Calculated properties

At the PBE level, Y$_{2}$TaNbO$_{8}$ (C222) (-1.2% uniaxial strain parallel to [001]) shows a lattice parameter a of 5.725 Å, a lattice parameter b of 11.15 Å, a lattice constant c of 5.617 Å, a density of 5.371 g/cm³, an average nearest-neighbor distance ⟨d$_{NN}$⟩ of 2.025 Å and a minimum first-shell distance around Y of 2.160 Å.
According to PBEsol, NaLaSn$_{2}$O$_{6}$ (I$\bar{4}$2m) (-1% (110) biaxial strain) has a lattice parameter a of 5.596 Å, a lattice constant c of 8.120 Å, a density of 6.469 g/cm³, an average nearest-neighbor distance ⟨d$_{NN}$⟩ of 2.130 Å, a minimum first-shell distance around Na of 2.543 Å and a d$_{max}$ from Na to its first coordination shell of 2.798 Å.
According to PBEsol, Ta3Nb3V2N8 (P3m1) has a lattice parameter a of 2.889 Å, a lattice constant c of 22.44 Å, a density of 10.60 g/cm³, an average nearest-neighbor distance ⟨d$_{NN}$⟩ of 2.166 Å, a minimum first-shell distance around N of 2.106 Å and a d$_{max}$ from N to its first coordination shell of 2.209 Å.
At the PBE level, SnGe$_{11}$ (P3m1) shows a lattice parameter a of 4.115 Å, a lattice constant c of 20.37 Å, a density of 5.099 g/cm³ and an average nearest-neighbor distance ⟨d$_{NN}$⟩ of 2.517 Å.
According to PBEsol, an isolated sheet of HfZrS$_{4}$ has a lattice parameter a of 3.613 Å, a lattice parameter b of 12.51 Å, an average nearest-neighbor distance ⟨d$_{NN}$⟩ of 2.532 Å and a separation of the outermost nuclei along the surface normal of 2.913 Å.
According to PBE, HfWN2 (P-6) has a lattice parameter a of 5.253 Å, a lattice constant c of 5.856 Å, a density of 13.89 g/cm³ and an average nearest-neighbor distance ⟨d$_{NN}$⟩ of 2.101 Å.
At the PBE level, wurtzite ZnSe (P6$_{3}$mc) (+1.6% uniaxial strain parallel to [0001]) shows a lattice parameter a of 4.036 Å, a lattice constant c of 6.758 Å, a density of 5.028 g/cm³, an average nearest-neighbor distance ⟨d$_{NN}$⟩ of 2.487 Å, a minimum first-shell distance around Zn of 2.487 Å and a d$_{max}$ from Zn to its first coordination shell of 2.510 Å. As measured, unstrained ZnSe (wurtzite, P63mc) has a = 4.003, c = 6.54 Å and a density of 5.266 g/cm³.
According to PBEsol, B1 ScAs has a lattice parameter a of 5.412 Å, a density of 5.022 g/cm³, an average nearest-neighbor distance ⟨d$_{NN}$⟩ of 2.706 Å and a minimum nearest-neighbour distance for Sc of 2.706 Å. When it is measured, a = 5.49 Å (rock-salt).
According to PBEsol, LaTaO$_{4}$ (P$\bar{4}$m2) (under 4 GPa pressure) has a lattice parameter a of 3.583 Å, a lattice constant c of 5.622 Å, a density of 8.829 g/cm³, an average nearest-neighbor distance ⟨d$_{NN}$⟩ of 2.154 Å and a mean distance between the lanthanum site and the 4 closest atoms of 2.280 Å.
According to PBE, Na$_{3}$TaNb$_{2}$O$_{9}$ (P$\bar{3}$m1) (+1% (0001) biaxial strain) has a lattice parameter a of 5.674 Å, a lattice constant c of 6.818 Å, a density of 5.064 g/cm³, an average nearest-neighbor distance ⟨d$_{NN}$⟩ of 2.152 Å, a minimum first-shell distance around O of 1.990 Å and a d$_{max}$ from O to its first coordination shell of 1.998 Å.
According to LDA, K$_{5}$TeCl$_{3}$ (P$\bar{6}$2m) has a lattice parameter a of 9.825 Å, a density of 1.872 g/cm³ and an average nearest-neighbor distance ⟨d$_{NN}$⟩ of 2.990 Å.
According to PBE, Fe4AsP (P4mm) has a lattice parameter a of 3.552 Å, a lattice constant c of 5.744 Å, a density of 7.543 g/cm³ and an average nearest-neighbor distance ⟨d$_{NN}$⟩ of 2.280 Å.
According to PBE, CuFeSe$_{2}$ (P3m1) has a lattice parameter a of 3.906 Å, a lattice constant c of 6.525 Å, a density of 5.342 g/cm³, an average nearest-neighbor distance ⟨d$_{NN}$⟩ of 2.380 Å, a minimum first-shell distance around Se of 2.343 Å and a d$_{max}$ from Se to its first coordination shell of 2.435 Å. Experimentally, CuFeSe2 (eskebornite, Pm-3m) has a density of 5.35 g/cm³ (directly measured).
According to PBEsol, Hf$_{2}$ZrTiO$_{8}$ (Pmm2) (under 3 GPa pressure) has a lattice parameter a of 3.509 Å, a lattice parameter b of 7.030 Å, a lattice constant c of 5.119 Å, a density of 8.206 g/cm³, an average nearest-neighbor distance ⟨d$_{NN}$⟩ of 1.996 Å and a minimum first-shell distance around O of 1.926 Å.
According to PBE, NaLiNb$_{2}$O$_{6}$ (R3) (-0.8% (0001) biaxial strain) has a lattice parameter a of 5.280 Å, a lattice constant c of 15.17 Å, a density of 4.240 g/cm³, an average nearest-neighbor distance ⟨d$_{NN}$⟩ of 1.964 Å, a minimum first-shell distance around Li of 2.188 Å and a d$_{max}$ from Li to its first coordination shell of 2.360 Å.
At the r2SCAN level, Pb$_{2}$SiSe$_{4}$ (P2$_{1}$/c) shows a lattice parameter a of 8.705 Å, a lattice parameter b of 7.303 Å, a lattice constant c of 13.83 Å, a density of 6.021 g/cm³, an average nearest-neighbor distance ⟨d$_{NN}$⟩ of 2.459 Å and a conventional-cell β of 107.9 °. In the lab, Pb2SiSe4 (P21/c) shows a = 8.567, b = 7.074, c = 13.616 Å (diffraction, on the paper's own axes).